Calculated properties

Compound	Symmetry	Case	Theory	Remark	Result	experiment
CdGaAsSe	R3m	on the lattice of CdGaSbSe	r2SCAN meta-GGA	-	B_0 32 GPa	-
MgBeZn2Se4	I-42m	-	GGA-PBEsol	-	lowest optical phonon frequency at Γ (imaginary shown as negative) 78.03 cm-1; one-third of the trace of the high-frequency dielectric tensor 6.355; directionally averaged long-wavelength refractive index 2.521; signed birefringence (n_ε − n_ω) -0.014	-
Ga3Cd	Cmmm, orthorhombic	+1% uniaxial strain along [010]	BEEF-vdW	doubtful	average band velocity magnitude at E_F 11.03 10⁵ m/s; energy difference ΔE with respect to the unstrained lattice 0.241 meV/atom	-
SnMg7	P-6m2, hexagonal	-	SCAN	-	E_f -0.1 eV per atom	-
Y4PSe2S	P2/m	-	TPSS	-	E_f -2.0 eV per atom	-
W5SiN6	P3m1, trigonal	-	MACE-MPA-0 (machine-learned potential)	-	B_0 239 GPa	-
BaNb2O6	Pmma	+0.8% biaxial strain in the (010) plane	PET-MAD-S 1.6+D3(BJ) (machine-learned potential)	-	cell volume per atom 14 Å³/atom	unstrained BaNb2O6 (P21/c): volume 13.86 Å³/atom (diffraction)
Ag10TiHf	I4/mmm, tetragonal	+1% uniaxial strain along [001], other dimensions held	HSE06 hybrid DFT	-	density of electronic states g(E) within roughly 0.4 eV on either side of the Fermi level 0.473 states/eV per atom; energy difference ΔE with respect to the unstrained lattice 0.726 meV/atom; stress along the uniaxial loading direction (positive for tension) 1.163 GPa	-
Pb4H6Cl10Si4	P-1, triclinic	-2.4% uniaxial strain along [100]	HSE06+D3(BJ)	-	electron effective mass 0.97 m_0	-
SnSc2ZnO6	R3, rhombohedral	-	GGA-PBEsol	-	hole conductivity effective mass (directional harmonic mean) 1.832 m_0; median energy of optical excitations 7.666 eV	-
Ca4TeSF4	Cmmm, orthorhombic	+2.4% uniaxial strain along [010], other dimensions held	HSE06 hybrid DFT	-	computed lowest direct bandgap 3.555 eV; median energy of optical excitations 6.699 eV	-
tetra-auricupride (CuAu)	-	-3% biaxial strain in the (100) plane	EAM (force field)	-	cell volume per atom 14 Å³/atom	unstrained CuAu (P4/mmm): volume 14.39 Å³/atom (diffraction)